formula & symmetry & case & expt. & theory & remark & theoretical E$_{g}$ [eV] \\
\hline
tetragonal ordered Cd$_{0.5}$Zn$_{0.5}$Te & P-4m2 & - & - & GW (G0W0@PBE) & - & 1.7 \\
trigonal S (sulfur) & P3$_{1}$21 & biaxial ε$_{∥}$ = +2.4%, (11-20) plane & unstrained S (Fddd): band gap 2.6 eV (300 K) & PBE+D4 & - & 1.3 \\
monoclinic Al1 Ga1 Li2 O4 & C2/m & +3% biaxial strain parallel to (001), zero out-of-plane strain & - & PBE & - & 4.2 \\
rhombohedral Al2 O6 Sc1 Y1 & R32 & under 6 GPa pressure & - & PBE & - & 4.1 \\
trigonal K$_{2}$GeF$_{6}$ (potassium hexafluorogermanate) & P-3m1 & uniaxial [0001] strain of +0.5% & - & HSE06@PBE & - & 8.5 \\
rhombohedral C1 Hf1 O1 Sr1 & R3m & -2.4% biaxial strain parallel to (0001), zero out-of-plane strain & - & HSE06@PBE & - & 1.6 \\
orthorhombic Au1 Ir1 La2 Si2 & Imm2 & uniaxial [100] strain of +1.5% & - & PBEsol & - & 0.0 \\
orthorhombic ordered In$_{0.5}$Ga$_{0.5}$Te & I222 & - & - & PBE0 & doubtful: the step to a band edge, which was taken from another method's bands, may not hold here & 1.2 \\
hexagonal GeSb2Te4 & R-3m & - & - & HSE06 & doubtful: the step to a band edge, which was taken from another method's bands, may not hold here & 0.6 \\
tetragonal Al2 Hf1 O6 Sr1 & P4/mmm & fixed BaAl$_{2}$HfO$_{6}$ cell & - & HSE06@PBE & - & 3.9 \\
SnGeO4 & Pmn21 & +1.5% uniaxial strain along [100] & - & revPBE+D3(BJ) & - & 0.9 \\
rutile MgF2 & P42/mnm & -1.5% biaxial strain in the (001) plane & unstrained MgF2 (P42/mnm): optical gap 11.8 eV (single crystal) & GW (G0W0@PBE) & - & 11.2 \\
Ba2ZrTiO6 & P4/mmm & - & Ba2ZrTiO6 (alloy, Pm-3m): band gap 3.3 eV (diffuse reflectance) & PBE & - & 2.2 \\
wurtzite beryllium telluride & - & biaxial ε$_{∥}$ = -0.75%, (0001) plane & unstrained BeTe (F-43m): band gap 2.8 eV (indirect) & HSE06@PBE & doubtful: the step to a band edge, which was taken from another method's bands, may not hold here & 2.7 \\
Ag2CO3 & P21/m & +3% biaxial strain in the (100) plane & unstrained Ag2CO3 (monoclinic, P21/m): band gap 2.5 eV & HSE06@PBE & - & 1.7 \\
trigonal PtS$_{2}$ (platinum disulfide) & P-3m1 & - & band gap 0.95 eV (layer-type structure) & r2SCAN & doubtful: the gap is so narrow that the bands may be crossed or inverted & 0.1 \\
wurtzite indium arsenide & - & - & InAs (wurtzite, P63mc): band gap 0.44 eV (nanostructure, 300 K, polarized photocurrent spectroscopy) & HSE06 & - & 0.5 \\
alpha-cesium lead chloride & - & - & - & GW (G0W0@LDA) & - & 3.2 \\
orthorhombic Cd1 Na1 Sb1 & Pnma & - & - & LDA & - & 0.0 \\
monoclinic In$_{2}$Si$_{2}$O$_{7}$ (indium disilicate) & C2/m & uniaxial [100] strain of -1.2% & - & GLLB-SC & - & 5.6 \\
orthorhombic Ge1 Si5 & Imm2 & +1.2% shear, axes [100] and [001] & - & GLLB-SC & - & 0.9 \\
Mg3CdF8 & Cmcm & - & - & PBEsol & - & 5.1 \\
orthorhombic ordered Ta$_{0.5}$Nb$_{0.5}$B & Amm2 & +0.75% shear, axes [001] and [100] & - & PBEsol & - & 0.0 \\
tetragonal Na1 O1 Rb1 & P4/nmm & under 1.5 GPa pressure & - & PBEsol & - & 1.1 \\
monoclinic Ba1 Sb2 & P2$_{1}$/m & - & - & PBEsol & - & 0.0 \\
hexagonal Mo1 Nb1 S4 & P-6m2 & fixed NbMoSe$_{4}$ cell & - & r2SCAN & - & 0.0 \\
rock-salt CsF & Fm-3m & +1% biaxial strain in the (001) plane & unstrained CsF (Fm-3m): band gap 10.0 eV & r2SCAN & - & 6.0 \\
monoclinic ordered In$_{0.75}$Al$_{0.25}$N & C2/m & - & - & PBE & - & 0.4 \\
Sn2Sb2Te5 & P-1 & P-1 order with 50% unlike pairs & - & PBEsol & doubtful: the gap is so narrow that the bands may be crossed or inverted & 0.1 \\
trigonal Al1 N2 Y1 & P3m1 & - & - & HSE06+D3(BJ) & - & 3.0 \\
rhombohedral In3 N7 Sc4 & R-3m & R-3m-ordered, unlike-pair fraction 14% & - & vdW-DF & - & 0.6 \\
CoPd3Ge2 & Amm2 & - & - & PBE & - & 0.0 \\